At the DFT-HSE06 level, K2Be(SO4)2 [P-4] shows a volume of 15 Å³/atom.
At the DFT-r2SCAN level, Tl2CdSiTe4 [No. 121] shows a volume of 33 Å³/atom.
According to DFT-r2SCAN, palladium(III) oxide [No. 167] has a volume of 11 Å³/atom.
According to DFT-r2SCAN, Ca6CoP4 [No. 186] has a volume of 23 Å³/atom.
At the DFT-r2SCAN level, MgFe2Al5 [Pnnm] shows a volume of 16 Å³/atom.
According to DFT-r2SCAN, In3S4 [No. 227] (spin polarisation off) has a volume of 24 Å³/atom. In the lab, In3S4 (Fd-3m) shows a volume of 22.02 Å³/atom (diffraction).
According to r2SCAN+rVV10, CsVMoCl6 [No. 156] has a volume of 29 Å³/atom.
At the DFT-r2SCAN level, D022 HfGa3 [No. 139] shows a volume of 17 Å³/atom. In the lab, it shows a volume of 17.01 Å³/atom (diffraction).
At the DFT-r2SCAN level, K4MoO4 [No. 2] shows a volume of 19 Å³/atom.
At the HSEsol level, KMg4P3 [No. 166] shows a volume of 23 Å³/atom.
According to r2SCAN+U, KNiO2 [No. 122] has a volume of 15 Å³/atom.
According to r2SCANh, Li5O(O2)F [No. 156] has a volume of 9 Å³/atom.
According to DFT-r2SCAN, RbCuHgF6 [No. 74] has a volume of 15 Å³/atom.
According to DFT-r2SCAN, Li5Co3As4 [P-42m] has a volume of 15 Å³/atom.
At the r2SCAN+rVV10 level, CsVTe2 [No. 12] shows a volume of 38 Å³/atom.
At the DFT-HSE06 level, K4HfSe4 [No. 215] shows a volume of 37 Å³/atom.
At the DFT-r2SCAN level, Sr3La2Sn3 [No. 63] shows a volume of 37 Å³/atom.
According to DFT-r2SCAN, Sr2La2MoO8 [No. 12] has a volume of 15 Å³/atom.
At the r2SCAN+rVV10 level, RhTe4 [No. 68] shows a volume of 27 Å³/atom.
According to r2SCAN+rVV10, FeGaS3 [No. 8] has a volume of 21 Å³/atom.
According to DFT-r2SCAN, UNiAs [P63/mmc] has a volume of 19 Å³/atom.
According to DFT-r2SCAN, Li2Ba [No. 191] has a volume of 39 Å³/atom.
According to DFT-HSE06, KTlHfO3 [No. 11] has a volume of 22 Å³/atom.
At the r2SCAN+rVV10 level, MnZn2As2 [No. 164] shows a volume of 18 Å³/atom.